{"formula": "Ni₅In₃", "sg": "No. 65", "case": "under biaxial strain of +0.8% in the (010) plane", "xc": "SevenNet-l3i5 (machine-learned potential)", "strain energy [meV atom⁻¹]": 0.784, "mean biaxial stress (tension positive) [GPa]": 1.079}
{"formula": "Nb₃TiSi₂Sn₂", "sg": "No. 164", "case": "P3̄m1 atomic arrangement with 20% mixed pairs", "xc": "optB88-vdW", "remark": "doubtful: it includes the strain energy of another functional's geometry", "formation energy [eV atom⁻¹]": -0.20}
{"formula": "YGa", "sg": "No. 63", "case": "+2% [100] uniaxial strain", "experimental value": "unstrained YGa (Cmcm): volume = 23.79 Å³/atom (diffraction)", "xc": "HSE12s", "average volume per atom [Å3/atom]": 24.4}
{"formula": "AlB₄Sb₃As₂", "sg": "No. 160", "xc": "r2SCAN-L", "remark": "doubtful: it includes the strain energy of another functional's geometry", "formation energy [eV atom⁻¹]": 0.28}
{"formula": "NpNi2Si2", "sg": "I4/mmm", "xc": "DFT-LDA", "electronic density of states near the Fermi level (within about 0.4 eV) [states/eV per atom]": 1.692, "largest local magnetic moment (spin contribution) [Bohr magnetons]": 3.115}
{"formula": "ZnInPO", "sg": "No. 26", "case": "-0.75% [100] uniaxial strain", "xc": "DFT (PBEsol)", "average volume per atom [Å3/atom]": 17.6}
{"formula": "Ru₂TaVO₈", "sg": "No. 44", "xc": "DFT (PBEsol)", "electronic density of states near the Fermi level (within about 0.4 eV) [states/eV per atom]": 0.418}
{"formula": "Ni3Sn4", "sg": "C2/m", "case": "+1.5% shear strain between [001] and [010]", "xc": "HSE06 hybrid DFT", "electronic density of states near the Fermi level (within about 0.2 eV) [states/eV per atom]": 0.310}
{"formula": "Ir₂Pd₂CoNi₃Si₄", "sg": "No. 42", "case": "ordered, space group Fmm2", "xc": "r2SCAN meta-GGA", "electronic density of states near the Fermi level (within about 0.4 eV) [states/eV per atom]": 0.491}
{"formula": "Hf₃Zr₃RhSb₂", "sg": "No. 189", "xc": "DFT (PBEsol)", "electronic density of states near the Fermi level (within about 0.2 eV) [states/eV per atom]": 0.714}
{"formula": "Sb₂AsTe", "sg": "No. 10", "case": "P2/m atomic arrangement with 67% mixed pairs", "xc": "HSE06 hybrid DFT", "remark": "doubtful: it includes the strain energy of another functional's geometry", "configurational energy (R3̄m ordering taken as zero) [meV atom⁻¹]": 60.28}
{"formula": "Nb₃Si₅C₆Ge₂", "sg": "No. 156", "xc": "r2SCAN+rVV10", "crystallographic density D_x [g/cm^3]": 4.981, "average nearest-neighbor distance [Å]": 2.000, "unit-cell edge length a [Å]": 3.151, "c-axis lattice parameter [Å]": 24.67, "mean first-shell distance at the Nb site [Å]": 2.063}